crystal	symmetry	system	observed	theory	result
ZrHfO2Se2	P2_1	-	-	r2SCAN with independent particles and HSE06's gap, at 589 nm	birefringence at 589 nm (if below the direct band gap) 0.021; n at 589 nm (for ħω < direct Eg) 2.87
CaY2SnC	P4/mmm	-	-	HSE	Heyd–Scuseria–Ernzerhof (HSE06) energy gap Eg 0.00 eV
CaSiH6	F-43m	-	-	HSE	calculated smallest direct band-gap energy Eg,dir 3.70 eV
SnLi	I4/mmm	-	SnLi (ζ): formation enthalpy -70.2 kJ/mol	r²SCAN	formation energy from the elements -0.30 eV/atom
AuSn3Sb6	R-3m	-	-	r²SCAN	average volume per atom 27.9 Å³/atom
PbPt2	I-42d	-	-	r2SCAN+rVV10	formation energy from the elements -0.19 eV/atom
CuBe	Pm-3m	wavelength: 800, thickness: 10	-	GGA-PBE	minimum plasma frequency over polarization directions 9.38 eV; spectral width of the transparent region above the lowest plasmon frequency 0.00 eV; reflectivity at 800 nm 97 %; −ε′/ε″ (800 nm) 10.77; L* 97; color coordinate a* -8
TlIrRb2H6	Fm-3m	-	-	G0W0 with spin-orbit coupling	calculated band gap 2.65 eV
RbSbCl2F2	P2_1/m	-	-	r²SCAN	magnetization M 0.00 μB/atom
AlMo2Nb	Ama2	-	-	r2SCAN+rVV10	formation energy from the elements -0.26 eV/atom
LuLa3Se6	Pnnm	-	band gap 1.26 eV (powder, diffuse reflectance)	HSE	calculated band gap 1.01 eV
YBF	R-3m	-	-	r2SCAN+rVV10	formation energy from the elements -2.24 eV/atom
Sn2Bi2S5	P-3m1	-	-	r2SCAN+rVV10	magnetization M 0.00 μB/atom
PmErCl6	P-6	-	-	r²SCAN	average volume per atom 24.3 Å³/atom
AuS2	C2/c	-	-	HSE	calculated smallest direct band-gap energy Eg,dir 2.05 eV
Tl5Se2I	I4/mcm	-	-	r2SCAN+rVV10	CBM effective mass 0.33 m0